Within vdW-DF3-opt2, polydymite (trinickel tetrasulfide) is found to have a heat of formation of -0.48 eV per atom. In experiments on it, the formation enthalpy is -301.2 kJ/mol (298 K).

Within optB86b-vdW, Ba2SmInTe5 in Cmc21 is found to have a heat of formation of -1.35 eV per atom.

Ba2YCu3O7 in Pmmm was studied in PBE+D3, where its total magnetic moment per atom equals 0.00 Bohr magnetons per atom.

Within rev-vdW-DF2, Bi6Cu3S10I in Pnma, orthorhombic is found to have an atomic volume of 23.9 A^3/atom. Experiment gives Bi6Cu3S10I (Pnma) a volume of 23.98 Å³/atom (296 K, diffraction).

Within optB88-vdW, paraguanajuatite (bismuth(III) selenide) is found to have an atomic volume of 29.6 A^3/atom. As measured, it has a volume of 28.38 Å³/atom (diffraction).

TaPt3 in P21/m was studied in BEEF-vdW, where its unit cell dimension a equals 4.947 angstrom, its lattice constant b equals 5.624 angstrom, its cell length c equals 9.424 angstrom and its angle β between lattice vectors a and c equals 100.60 degrees.

monoclinic gallium(III) sulfide was studied in optB88-vdW, where its heat of formation equals -0.72 eV per atom. In the lab, it shows a formation enthalpy of -516 kJ/mol, or -1.07 eV/atom (298 K, thermochemical tables).

Within BEEF-vdW, CsCu2I3 in Cmcm, orthorhombic is found to have a unit cell dimension a of 11.678 angstrom, a lattice constant b of 14.514 angstrom and a cell length c of 5.635 angstrom. Measurements on it find a = 10.548, b = 13.172, c = 6.097 Å (diffraction, on the paper's own axes).

CoB in Pnma was studied in r²SCANh, where its calculated band gap equals 0.10 eV. Measurements on it find a band gap of 0 eV (a metal, no gap).

hexagonal La2O3 in P-3m1 was studied in r²SCANh, where its heat of formation equals -3.71 eV per atom. Measurements on it find a formation enthalpy of -1793.7 kJ/mol, or -3.7181 eV/atom (A-type hexagonal).

Within vdW-DF2, Cs2Ag2TiS4 in P42/mcm is found to have a calculated E_g (direct) of 1.81 eV.

half-Heusler YNiSb (at the r²SCAN equilibrium geometry) was studied in PBE0, where its calculated E_g (direct) equals 2.05 eV.

Heusler Co2TiAl in Fm-3m, cubic was studied in BEEF-vdW, where its heat of formation equals -0.60 eV per atom. As measured, it has a formation enthalpy of -220 kJ/mol (powder, 298 K, high-temperature direct synthesis calorimetry).

rubidium iron molybdate in P-3m1, trigonal was studied in HSEsol (remark: in its own antiferromagnetic order), where its total magnetic moment per atom equals 0.00 Bohr magnetons per atom.

Bi3O4Cl in C2/c, monoclinic was studied in r²SCAN+rVV10, where its calculated band gap equals 2.89 eV. Experiment gives it an optical gap of 2.79 eV (powder, indirect).

Within HSE06, GdScS3 in Pnma, orthorhombic is found to have a heat of formation of -2.22 eV per atom.

LiSrBO3 in P21/c, monoclinic was studied in r²SCAN+D3, where its atomic volume equals 11.4 A^3/atom. Measurements on it find a volume of 11.64 Å³/atom (diffraction).

rock-salt rubidium iodide in Fm-3m, cubic was studied in revTPSS, where its atomic volume equals 52.3 A^3/atom. Experiment gives it a volume of 49.47 Å³/atom (diffraction).

V2C in Pbcn was studied in BLYP, where its heat of formation equals -0.44 eV per atom. Experiment gives V2C (phase not stated) a formation enthalpy of -147.28 kJ/mol (298 K).

Mn3Ta2O8 in I41/a, tetragonal was studied in revTPSS (remark: in its own antiferromagnetic order), where its total magnetic moment per atom equals 0.00 Bohr magnetons per atom.

Sm4GaSbS9 in Aea2 was studied in r²SCANh, where its unit cell dimension a equals 13.681 angstrom, its lattice constant b equals 14.076 angstrom and its cell length c equals 14.322 angstrom. Experiment gives Sm4GaSbS9 (Aea2) a = 13.64, b = 13.983, c = 14.166 Å (293 K, diffraction, on the paper's own axes).

Within revPBE, filled skutterudite CeRu4Sb12 is found to have a heat of formation of -0.31 eV per atom.

BaMn2P2 in I4/mmm, tetragonal was studied in SCAN, where its longitudinal velocity of sound equals 4.66 km s⁻¹, its shear wave velocity equals 2.76 km s⁻¹ and its Debye temperature equals 327 K. In the lab, it shows a Debye temperature of 348 K (ThCr2Si2-type tetragonal, single crystal, calorimetric, low-temperature heat capacity).

Within HSE06, indium(III) telluride in Imm2, orthorhombic is found to have a unit cell dimension a of 4.418 angstrom, a lattice constant b of 13.334 angstrom and a cell length c of 6.343 angstrom.